## K3CuAg2P2 (C2/m, monoclinic)
HSE results
heat of formation: -0.38 eV/atom

## PdPtS2 (P-4m2, tetragonal)
r²SCAN results
heat of formation: -0.50 eV/atom

## KTlO2 (R-3m, rhombohedral)
r²SCAN results
heat of formation: -1.17 eV/atom

## La3Al2Ge2 (Immm, orthorhombic)
GGA-PBE results
heat of formation: -0.71 eV/atom

## wolframite-type MgWO4 (P2/c, monoclinic)
GGA-PBE results
heat of formation: -2.43 eV/atom
experiment: formation enthalpy -1517 kJ/mol (298 K, Kubaschewski's thermochemical tables)

## GeH4 (R3)
r2SCAN+rVV10 results
heat of formation: 0.15 eV/atom

## K2PtO3 (C2/m, monoclinic)
GGA-PBE results
heat of formation: -0.95 eV/atom

## NaLaS2 (R3m, rhombohedral)
r2SCAN+rVV10 results
heat of formation: -2.10 eV/atom